Simulation summary

r²SCAN+D3(BJ) predicts that Ga₂IClBr₄ (No. 1) has a volume of 28.8 Å³/atom.

r2SCAN gives TiMoC2 (R3m) a volume of 10.3 Å³/atom.

PBEsol predicts that CaGa₂SiP₃N (No. 8) has a volume of 18.1 Å³/atom.

PBEsol predicts that Sr₅SSe₄ (No. 139) has a volume of 29.1 Å³/atom.

optPBE-vdW gives chalcopyrite ZnSnAs₂ (ε_biax = -1% in the (001) plane) a volume of 26.5 Å³/atom. Experiment gives unstrained ZnSnAs2 (I-42d) a volume of 25.04 Å³/atom (diffraction).

MS2 predicts that MgCd₄Te₅ (No. 119) has a volume of 34.3 Å³/atom.

r2SCAN gives LaCuSi₃ (No. 107) a volume of 17.8 Å³/atom.

N12 predicts that CaRh₃GaGe (No. 187) has a volume of 16.9 Å³/atom.

PBEsol gives LiMoOsIn (F-43m) a volume of 15.0 Å³/atom.

PBEsol predicts that Cu₂ZnGeTe₂S₂ (No. 42) has a volume of 22.1 Å³/atom.

r2SCAN predicts that SrCaAgAs (No. 216) has a volume of 26.1 Å³/atom.

r²SCAN+D3(BJ) predicts that SiTeS4 (P2/m) has a volume of 21.5 Å³/atom.

HSE06 predicts that Al4Si (I4/m) has a volume of 15.7 Å³/atom.

PET-MAD-S 1.6 (machine-learned potential) gives SrPd₄Ag (No. 216) a volume of 18.4 Å³/atom.

PBEsol predicts that InAl4BiSb4 (Cm) has a volume of 30.7 Å³/atom.

HSE06 predicts that Y₃AlO (No. 221) has a volume of 20.9 Å³/atom.

r²SCAN+rVV10+SOC gives Ge₂S₃ (No. 166) a volume of 19.2 Å³/atom.

HSE12 predicts that Ir₄Cu₃ (No. 146) (under an applied pressure of 20 GPa) has a volume of 12.3 Å³/atom.

HSE06 gives SrPd₂Zn (No. 166) a volume of 22.0 Å³/atom.

HSE12s gives B₄P₃Sb (No. 156) (uniaxial [11̄00] strain of +1%) a volume of 13.1 Å³/atom.

HSE06 predicts that Sc₂CoIn (No. 123) has a volume of 19.5 Å³/atom.

HSE06 gives Cs₂SnPbSb₂ (No. 6) a volume of 42.5 Å³/atom.

mBEEF predicts that Ni₄BP (No. 123) has a volume of 10.4 Å³/atom.

MACE-MPA-0 (machine-learned potential) predicts that rhombohedral LaCuO₃ has a volume of 11.8 Å³/atom. Measurements on it find a volume of 11.54 Å³/atom (diffraction).

rVV10 predicts that In₂GaF₅ (No. 107) (uniaxial [110] strain of +2%) has a volume of 19.9 Å³/atom.

r2SCAN gives Be₃ZnS₃Se (No. 156) a volume of 16.4 Å³/atom.

PET-OMAD-S (machine-learned potential) predicts that Ga₂Al₂N₃P (No. 25) has a volume of 12.8 Å³/atom.

r2SCAN predicts that Mg₂HgZn₃Te₆ (No. 156) has a volume of 31.4 Å³/atom.

rSCAN predicts that NbVC (P4/nmm) has a volume of 12.3 Å³/atom.

HSE06+D3(BJ) gives Cd₄Sb₃AsBr₄ (No. 8) a volume of 29.5 Å³/atom.

OFR2 predicts that Zn₂GeO₄ (No. 65) has a volume of 10.4 Å³/atom. Measurements on Zn2GeO4 (R-3) find a volume of 13.41 Å³/atom (diffraction).

PBEsol gives ZnAl2B6 (P6/mmm) a volume of 8.6 Å³/atom.